Calculated properties

La3NbO7 (space group Cmcm), uniaxial strain ε = -2.4% along [100] by LDA -> volume 14.2 Å³/atom [expt.: unstrained La3NbO7 (Cmcm): volume 15.01 Å³/atom (diffraction)]